Computed values

Calculations on RhNiBa₃O₆ [No. 167] with r2SCAN yield a maximum local spin moment of 1.560 μB.
Calculations on Nb₂TiHfSi₄ [No. 6] with PET-OMat-S (machine-learned potential) yield an E_form of -0.70 eV per atom.
With r2SCAN+rVV10, we obtain for TeO3 [R-3c] (at 15 GPa) a theoretical direct band gap of 2.612 eV.
With PBEsol, we obtain for ordered Cd₀.₂₅Zn₀.₇₅S [No. 156] (+2.4% uniaxial strain along [1-100]) a hole conductivity effective mass (directional harmonic mean) of 0.461 m_e, an energy relative to the unstrained structure of 2.863 meV/atom and a uniaxial normal stress (compression negative) of 1.890 GPa.
Calculations on TiPbO₃ [No. 221] (at 8 GPa) with PET-OMAD-S (machine-learned potential) yield a wavenumber of the lowest-lying optical phonon at the Brillouin zone centre (negative if imaginary) of -103.0 1/cm.
With PBE, we obtain for ordered Ga₀.₂₅Al₀.₇₅N [No. 215] (+3.6% shear strain between [001] and [110]) a hole conductivity effective mass (directional harmonic mean) of 0.670 m_e.
Calculations on Au₄Mn₅Si₆ [No. 71] with PBE yield a cell volume per atom of 14.7 Å^3/atom.
Calculations on TaTiO₄ [No. 31] (+2% biaxial strain in the (100) plane) with PBE yield a net magnetic moment μ of 0.07 μB per atom.
Calculations on NbYO₄ [No. 115] (at 15 GPa) with r2SCAN yield a ΔV/V of -6.793 %.
With PBEsol, we obtain for AlIn₃Cu₄O₈ [No. 10] (+0.5% uniaxial strain along [001]) an effective mass of electrons of 0.50 m_e.
With r2SCAN, we obtain for W₂InCuO₈ [No. 3] (+2% uniaxial strain along [001]) (remark: doubtful) an effective mass of electrons of 2.07 m_e.
Calculations on fcc Rh with optB88-vdW yield a cell volume per atom of 14.3 Å^3/atom. Experiment gives it a volume of 13.75 Å³/atom (diffraction).